DFT results

CdTe, -0.75% (001) biaxial strain by DFT-r2SCAN → mass density 5.680 g/cm^3, nearest-neighbor distance averaged over all atoms 2.835 angstrom, shortest center-to-vertex distance in the Te coordination polyhedron 2.835 angstrom, distance from Te to its farthest first-shell neighbor 2.835 angstrom, εzz (z normal to the (001) plane) 0.998 %; vs measured: unstrained CdTe (sphalerite, F-43m): density = 5.8569 g/cm³ (298 K, X-ray density)
C15 V2Zr, +1% (110) biaxial strain by DFT-PBEsol → mass density 6.700 g/cm^3, nearest-neighbor distance averaged over all atoms 2.691 angstrom, shortest center-to-vertex distance in the V coordination polyhedron 2.522 angstrom, distance from V to its farthest first-shell neighbor 2.590 angstrom, εzz (z normal to the (110) plane) -1.660 %; vs measured: unstrained V2Zr (Fd-3m): density = 6.4 g/cm³
cubic NSc by DFT-r2SCAN → mass density 4.269 g/cm^3, nearest-neighbor distance averaged over all atoms 2.255 angstrom, cell parameter a 4.510 angstrom, average nearest-neighbor distance at the 6-coordinate Sc site 2.255 angstrom; vs measured: density = 4.34 g/cm³ (NaCl type, 298 K), a = 4.509 Å (diffraction)
AlH4Tl (space group P4/mmm) by DFT-PBE → mass density 5.267 g/cm^3, nearest-neighbor distance averaged over all atoms 1.912 angstrom, cell parameter a 3.512 angstrom, unit-cell edge length c 6.017 angstrom, minimum pair distance r_min around Tl sites 2.797 angstrom
HgGeSeTe (space group P4/mmm) by DFT-PBEsol → mass density 8.111 g/cm^3, nearest-neighbor distance averaged over all atoms 2.881 angstrom, cell parameter a 4.074 angstrom, unit-cell edge length c 5.918 angstrom, average nearest-neighbor distance at the 6-coordinate Ge site 2.907 angstrom
InGaP2 (space group P3m1) by DFT-PBE → mass density 4.332 g/cm^3, nearest-neighbor distance averaged over all atoms 2.446 angstrom, cell parameter a 4.041 angstrom, unit-cell edge length c 20.04 angstrom, average nearest-neighbor distance at the 4-coordinate P site 2.486 angstrom
NiAs-type PdSb by DFT-PBEsol → mass density 9.406 g/cm^3, nearest-neighbor distance averaged over all atoms 2.740 angstrom, cell parameter a 4.087 angstrom, unit-cell edge length c 5.568 angstrom, average nearest-neighbor distance at the 8-coordinate Pd site 2.751 angstrom; vs measured: density = 9.41 g/cm³ (sudburyite, calculated from X-ray cell), a = 4.075, c = 5.591 Å (diffraction)
TaTiN2 (space group Cm) by DFT-r2SCAN → mass density 8.486 g/cm^3, nearest-neighbor distance averaged over all atoms 1.986 angstrom, cell parameter a 12.72 angstrom, b lattice parameter 3.159 angstrom, unit-cell edge length c 5.551 angstrom, β angle of the conventional unit cell 115.7 deg
Cr2O6RbY (space group P4/mmm), spins antiparallel between neighbouring (001) planes by DFT-PBE → mass density 5.567 g/cm^3, nearest-neighbor distance averaged over all atoms 2.055 angstrom
KNbO3 (space group Pm-3m) by DFT-PBEsol → mass density 4.724 g/cm^3, nearest-neighbor distance averaged over all atoms 2.157 angstrom, cell parameter a 3.985 angstrom, average nearest-neighbor distance at the 12-coordinate K site 2.818 angstrom; vs measured: density = 4.634 g/cm³ (cubic perovskite, calculated from crystal structure), a = 4.02 Å (E2_1 (perovskite type))
C40 TaSi2 (space group P6222) by DFT-r2SCAN → mass density 9.108 g/cm^3, nearest-neighbor distance averaged over all atoms 2.566 angstrom, cell parameter a 4.780 angstrom, unit-cell edge length c 6.555 angstrom, minimum pair distance r_min around Ta sites 2.603 angstrom; vs measured: density = 9.1 g/cm³ (ceramic, 298 K), a = 4.771, c = 6.551 Å (CrSi2 type)
TiSiO4 (space group F-43m) by DFT-PBEsol → mass density 1.883 g/cm^3, nearest-neighbor distance averaged over all atoms 1.654 angstrom, cell parameter a 7.904 angstrom, average nearest-neighbor distance at the 4-coordinate Ti site 1.797 angstrom
Al2LuO6Sc (space group P-3m1) by DFT-PBEsol → mass density 5.733 g/cm^3, nearest-neighbor distance averaged over all atoms 1.918 angstrom, cell parameter a 3.287 angstrom, unit-cell edge length c 11.45 angstrom, average nearest-neighbor distance at the 6-coordinate Lu site 2.172 angstrom
AgO2Sc (space group P4/mmm) by r²SCAN+D3(BJ) → mass density 5.530 g/cm^3, nearest-neighbor distance averaged over all atoms 2.166 angstrom, cell parameter a 4.014 angstrom, unit-cell edge length c 3.445 angstrom, average nearest-neighbor distance at the 4-coordinate Sc site 2.007 angstrom
SnC (space group R-3m) by DFT-PBE → mass density 6.358 g/cm^3, nearest-neighbor distance averaged over all atoms 1.890 angstrom, cell parameter a 3.578 angstrom, unit-cell edge length c 18.48 angstrom, average nearest-neighbor distance at the 3-coordinate Sn site 2.242 angstrom
Ba2O6RuZr (space group P4/mmm) by DFT-PBEsol (remark: not the ground state) → mass density 6.811 g/cm^3, nearest-neighbor distance averaged over all atoms 2.189 angstrom, cell parameter a 4.095 angstrom, unit-cell edge length c 8.184 angstrom, average nearest-neighbor distance at the 12-coordinate Ba site 2.895 angstrom